Calculated properties

BeMgZn2Te4 (P-42m)
functional: PBEsol+U+D3(BJ)-ATM
static dielectric constant: 10

AgBS<sub>2</sub> (C2/c, no. 15)
functional: DFT (PBEsol)
static dielectric constant: 10

CsKAg<sub>2</sub>O<sub>4</sub> (C2, no. 5), (001) biaxial strain, ε = -1%
functional: DFT (r2SCAN)
static dielectric constant: 7

10H-ZnS, (0001) biaxial strain, ε = -0.8%
functional: DFT (r2SCAN)
static dielectric constant: 8
measured: unstrained ZnS (F-43m): static permittivity = 8.9 (300 K, oscillator fit to infrared reflectivity)

TlNbO<sub>4</sub> (Pnc2, no. 30)
functional: DFT (PBEsol)
static dielectric constant: 29

ZnInGaSe<sub>2</sub>STe (P1, no. 1)
functional: DFT (PBEsol)
remark: doubtful
static dielectric constant: 12

ScMg<sub>3</sub>AlO<sub>6</sub> (R3m, no. 160)
functional: DFT (PBEsol)
static dielectric constant: 11

Ga<sub>2</sub>O<sub>3</sub> (Ia-3, no. 206), at 3 GPa
functional: DFT (r2SCAN)
static dielectric constant: 12
measured: Ga2O3 (β, monoclinic, C2/m) at ambient pressure: static permittivity = 10

YTaO<sub>4</sub> (Cmc2<sub>1</sub>, no. 36)
functional: DFT (PBEsol)
static dielectric constant: 29

foordite SnNb<sub>2</sub>O<sub>6</sub>, ε_[100] = -3.6%, uniaxial
functional: DFT (r2SCAN)
static dielectric constant: 70

Ba2MgCdZn2Se6 (C2/m)
functional: DFT (PBEsol)
static dielectric constant: 16

RbLi2InBr5Cl (P1, No. 1), 2 GPa
functional: DFT (PBEsol)
static dielectric constant: 7

K<sub>2</sub>InBiCl<sub>6</sub> (R3, no. 146), [11-20]–[0001] shear strain: +2.25%
functional: DFT (PBEsol)
static dielectric constant: 15

Mg<sub>2</sub>AgAlSe<sub>4</sub> (I-42m, no. 121), (001) biaxial strain, ε = +0.8%
functional: DFT (r2SCAN)
static dielectric constant: 7

Ba<sub>3</sub>SrPb<sub>2</sub>S<sub>8</sub> (C2, no. 5)
functional: DFT (PBEsol)
static dielectric constant: 13

BaPb2O3 (C2/c)
functional: DFT (PBEsol)
static dielectric constant: 18

MgHgS2 (C2/m)
functional: DFT (PBEsol)
static dielectric constant: 9

HP3-SiS<sub>2</sub>, [110]–[001] shear strain: +3.38%
functional: DFT (r2SCAN)
static dielectric constant: 7

SrInGaSnO<sub>6</sub> (R3, no. 146)
functional: r²SCAN+D3(BJ)-ATM
static dielectric constant: 12

KBrCl<sub>2</sub> (P6<sub>3</sub>/mmc, no. 194)
functional: DFT (LDA)
static dielectric constant: 6

perovskite LaLuO<sub>3</sub>
functional: DFT (PBEsol)
static dielectric constant: 35
measured: static permittivity = 22 (perovskite, single crystal)

KCuS (Cmcm)
functional: DFT (PBEsol)
static dielectric constant: 6

ZnCdP4 (Pc), +4.5% shear strain between [010] and [001]
functional: DFT (PBEsol)
static dielectric constant: 12

LuFCl<sub>2</sub> (C2/c, no. 15)
functional: DFT (PBEsol)
static dielectric constant: 11

YAlO<sub>3</sub> (R32, no. 155)
functional: DFT (PBEsol)
static dielectric constant: 18
measured: YAlO3 (phase not stated): static permittivity = 16 (77 K, at 10 GHz)

kesterite Ag<sub>2</sub>ZnSnS<sub>4</sub>
functional: r²SCAN+D3(BJ)-ATM
remark: doubtful
static dielectric constant: 9

Y2ScCuAg2O6 (C2)
functional: DFT (r2SCAN)
static dielectric constant: 11

SrGeTeO<sub>6</sub> (P312, no. 149)
functional: r²SCAN+D3(BJ)-ATM
static dielectric constant: 9

CdScAlSe<sub>3</sub>Te (P1, no. 1)
functional: DFT (PBEsol)
static dielectric constant: 11

Na6Al2As3P (Cm)
functional: DFT (PBEsol)
remark: doubtful
static dielectric constant: 17

InVO<sub>4</sub>-III
functional: DFT (PBEsol)
static dielectric constant: 9

NaGeH3 (P21/m)
functional: DFT (r2SCAN)
static dielectric constant: 9